Within DFT-PBEsol, MnFeB8 (P2/m) (remark: doubtful: it includes the strain energy of another functional's geometry) is found to have a formation energy per atom of -0.3 eV atom⁻¹.
InS (I4/mcm, no. 140) (pressure: 2 GPa) was studied in DFT (r2SCAN), where its volume per atom equals 24 Å^3/atom. In experiments on InS (Pnnm) at ambient pressure, the volume is 23.29 Å³/atom (diffraction).
Ti$_{3}$TaSi$_{4}$ (Pmmm, no. 47) (uniaxial strain ∥ [100]: +1.6%) was studied in SCAN, where its DOS near E$_{F}$ (about ±0.2 eV) equals 0.540 states/eV per atom.
Within HSE03, a 2D slab of TiHfS$_{2}$Se$_{2}$ (under an in-plane biaxial strain of -0.8%) is found to have a computed energy band gap of 0.6 eV.
chalcopyrite GaAgTe$_{2}$ was studied in DFT-PBEsol, where its volume per atom equals 30 Å^3/atom. Experiment gives it a volume of 29.51 Å³/atom (diffraction).
GeSi5N8 (Pm) (-3.6% biaxial strain in the (100) plane) was studied in PBE0, where its computed energy band gap equals 6.4 eV.
Within DFT-PBE, ZnHg$_{2}$S$_{2}$Se (P3m1, no. 156) (uniaxial [1$\bar{1}$00] strain of -3%, laterally clamped) (remark: without LO-TO splitting) is found to have a maximum zone-center phonon frequency (no LO-TO splitting) of 283 cm^-1.
Within SevenNet-0 (machine-learned potential), OsMg$_{2}$H$_{6}$ (Fm$\bar{3}$m, no. 225) (biaxially strained by +2% in the (111) plane) is found to have a min. optical phonon freq. at Γ (imag. as negative) of 109.2 cm^-1.
BiCuSeCl$_{2}$ (Cmcm, no. 63) (using the CuBiSCl$_{2}$ cell parameters) was studied in hybrid DFT (HSE06), where its computed smallest valence-to-conduction band gap at the same k-point equals 1.920 eV. Measurements on unstrained BiCuSeCl2 (Pnma) find a band gap of 1.33 eV (powder, 300 K, diffuse reflectance).
L10 NiFe (uniaxial [110] strain of -3%, laterally clamped) was studied in DFT-PBEsol, where its min. optical phonon freq. at Γ (imag. as negative) equals 213.9 cm^-1.
Tl$_{2}$S (P6$_{3}$/mmc, no. 194) was studied in PBE+D3, where its volume per atom equals 28 Å^3/atom. As measured, Tl2S (R3) has a volume of 28.91 Å³/atom (diffraction).
Within EAM (force field), W2Mo3 (C2/m) (-0.75% uniaxial strain along [100]) is found to have a volume per atom of 16 Å^3/atom.
body-centered cubic Li (relaxed from bcc) was studied in PBE+D3(BJ), where its isotropic Poisson ratio (VRH) equals 0.343. Experimentally, it has a Poisson's ratio of 0.36 (bcc, polycrystal, derived from measured elastic moduli).
Within DFT (LDA), VBiO$_{2}$Se$_{2}$ (P$\bar{6}$m2, no. 187) (remark: doubtful) is found to have a DOS near E$_{F}$ (about ±0.2 eV) of 0.599 states/eV per atom.
NiPt$_{2}$Fe (Cmmm, no. 65) was studied in DFT (r2SCAN) (remark: doubtful: it includes the strain energy of another functional's geometry), where its formation energy per atom equals -0.2 eV atom⁻¹.
Sc3YIn2Ga3As9 (P31m) was studied in MACE-MPA-0 (machine-learned potential), where its volume per atom equals 21 Å^3/atom.
TiLaKO$_{4}$ (P4/nmm, no. 129) (pressure: 2.5 GPa) was studied in DFT-PBEsol, where its static dielectric constant equals 23.
Within HSE06@PBE, Cs2SnI6 (Fm-3m) is found to have a computed energy band gap of 1.0 eV.
Within r²SCAN+SOC, Ti$_{5}$HfN$_{6}$ (P$\bar{1}$, no. 2) (remark: doubtful: it includes the strain energy of another functional's geometry) is found to have a formation energy per atom of -1.9 eV atom⁻¹.
rutile-type IrO$_{2}$ was studied in LAK, where its volume per atom equals 11 Å^3/atom. When it is measured, the volume is 10.68 Å³/atom (diffraction).
Within DFT-PBE, GeF2 (Pnma) is found to have a ρ of 3.619 g/cm3, an average distance from each atom to its closest neighbor of 1.962 Å, a lattice parameter along the a axis of 6.793 Å, a unit-cell edge length b of 3.488 Å, a cell length c of 8.570 Å and an average of the 7 shortest interatomic distances from the Ge site of 2.529 Å. As measured, GeF2 (orthorhombic, P212121) has a density of 3.64 g/cm³ (298 K).
Within Tersoff (force field), cubic GaN (uniaxial strain ∥ [001]: +1.5%) is found to have a volume per atom of 11 Å^3/atom. In experiments on unstrained GaN (P63mc), the volume is 11.52 Å³/atom (diffraction).
Within DFT (r2SCAN), Ca2FeO2Cl2 (I4/mmm) is found to have a computed energy band gap of 0.0 eV.
SiO$_{2}$ (P6$_{3}$22, no. 182) (under biaxial strain of +2.4% in the (10$\bar{1}$0) plane, other dimensions fixed) was studied in Vashishta (force field), where its strain energy per atom equals 4.443 meV/atom and its average in-plane stress (tensile positive) equals 1.861 GPa.
Within DFT-PBE, AlCdZn (P4mm, no. 99) is found to have a volume per atom of 19 Å^3/atom.
Sc$_{2}$Ge$_{2}$Te$_{5}$ (P$\bar{3}$m1, no. 164) (biaxially strained by +1% in the (0001) plane) was studied in DFT (LDA), where its hole effective mass (harmonic mean over directions) equals 0.697 m_0.
Within PBE+D3(BJ), CrO$_{3}$ (Ama2, no. 40) is found to have a volume per atom of 15 Å^3/atom. Experimentally, it has a volume of 14.71 Å³/atom (diffraction).
Within DFT-PBEsol, HfTi$_{2}$C$_{3}$ (I4/mmm, no. 139) is found to have a DOS near E$_{F}$ (about ±0.2 eV) of 0.142 states/eV per atom, a Voigt–Reuss–Hill shear modulus of 184.2 GPa, a Young's modulus (Voigt–Reuss–Hill average) of 445.8 GPa, an elastic stiffness constant C$_{11}$ of 498.6 GPa, an elastic stiffness constant C$_{12}$ of 155.8 GPa and an elastic stiffness constant C$_{13}$ of 112.4 GPa.
SnMnSe$_{3}$ (R3, no. 146) (uniaxial [0001] strain of +2%, laterally clamped) was studied in hybrid DFT (HSE06), where its computed energy band gap equals 0.0 eV.
K2Ag2SeTe (P4mm) was studied in DFT-PBEsol, where its ρ equals 5.124 g/cm3, its average distance from each atom to its closest neighbor equals 2.998 Å, its lattice parameter along the a axis equals 4.575 Å, its cell length c equals 7.750 Å and its average of the 9 shortest interatomic distances from the K site equals 3.429 Å.
Within DFT-PBE, TlAgLi$_{2}$ (Fm$\bar{3}$m, no. 225) is found to have a formation energy per atom of -0.2 eV atom⁻¹.
Ga4TeSeS2 (P3m1) was studied in PET-OMAD-S+D3(BJ) (machine-learned potential), where its formation energy per atom equals -0.5 eV atom⁻¹.